Calculated properties

At the TM level, ordered ZrW0.5Mo0.5Cr (C2/m) shows a calculated band gap of 0.0 eV. According to PBE0-1/3, CdHg3SeS3 (R3m) has a calculated band gap of 1.8 eV. According to hybrid DFT (HSE06), a (010)-oriented ordered Cd0.8Zn0.2S0.8Se0.2 surface (Imm2) (8.1-Å-thick slab) has a calculated band gap of 2.5 eV. At the DFT (PBEsol) level, a (110)-oriented CaCoO5Te surface (C2/c) (10.1-Å-thick slab) (remark: doubtful: the gap is so narrow that the bands may be crossed or inverted) shows a calculated band gap of 0.1 eV. At the HSE12s level, a (001)-oriented scheelite GdO4V surface (11.3-Å-thick slab) shows a calculated band gap of 4.6 eV. At the hybrid DFT (HSE06) level, a (110)-oriented AlMo4Nb5 surface (P4/mmm) (9.1-Å-thick slab) shows a calculated band gap of 0.0 eV. According to HISS, the (101) surface of Ge4Si (I41/amd) (11.8 Å film, hydrogen-capped) has a calculated band gap of 1.8 eV. In experiments on bulk Ge0.8Si0.2 (diamond, random alloy, Fd-3m), the band gap is 0.85 eV (300 K). According to r²SCAN+rVV10, a (11-20)-oriented GeRuTa surface (P-6m2) (4.3-Å-thick slab) has a calculated band gap of 0.0 eV. At the HSE12 level, Co2Mo2W (I4mm) shows a calculated band gap of 0.0 eV. At the r²SCAN+SOC level, the (001) surface of NbPtGe (Pnma) (11.2 Å film) shows a calculated band gap of 0.0 eV. Experiment gives bulk NbPtGe (Pnma) a band gap of 0 eV (metallic, no gap). At the r²SCAN0 level, Ca4FH7 (P-43m) shows a calculated band gap of 3.1 eV. According to r²SCAN+SOC, the (110) surface of ZrPtPdIn (F-43m) (9.3 Å film) has a calculated band gap of 0.0 eV.